{"compound": "B2 CoAl", "space_group": "Pm-3m", "method": "LAK", "formation energy from the elements [eV per atom]": -0.41, "expt.": "formation enthalpy -113 kJ/mol"}
{"compound": "AgTe", "space_group": "Pnma", "method": "optB86b-vdW", "formation energy from the elements [eV per atom]": -0.01}
{"compound": "β-NaBH4", "space_group": "P4_2/nmc, No. 137", "method": "BLYP", "formation energy from the elements [eV per atom]": -0.38, "expt.": "NaBH4 (Fm-3m): formation enthalpy -45.53 kcal/mol, or -0.3291 eV/atom (298 K)"}
{"compound": "Rb2In2(Te4O10)(TeO3)2", "space_group": "P-1", "method": "LDA", "formation energy from the elements [eV per atom]": -1.52}
{"compound": "monoclinic Cu3KS2", "space_group": "C2/m, No. 12", "method": "r²SCAN+rVV10", "formation energy from the elements [eV per atom]": -0.57}
{"compound": "orthorhombic InYBa2Se5", "space_group": "Cmc2_1, No. 36", "method": "r²SCAN+D3", "formation energy from the elements [eV per atom]": -1.95}
{"compound": "α-VNaO3", "method": "revTPSS", "formation energy from the elements [eV per atom]": -2.26, "expt.": "formation enthalpy -1147.7 kJ/mol (298 K)"}
{"compound": "C14 YOs2", "space_group": "P63/mmc", "method": "revPBE", "formation energy from the elements [eV per atom]": -0.29, "expt.": "formation enthalpy -74.4 kJ/mol (powder, direct synthesis calorimetry at 1473 K)"}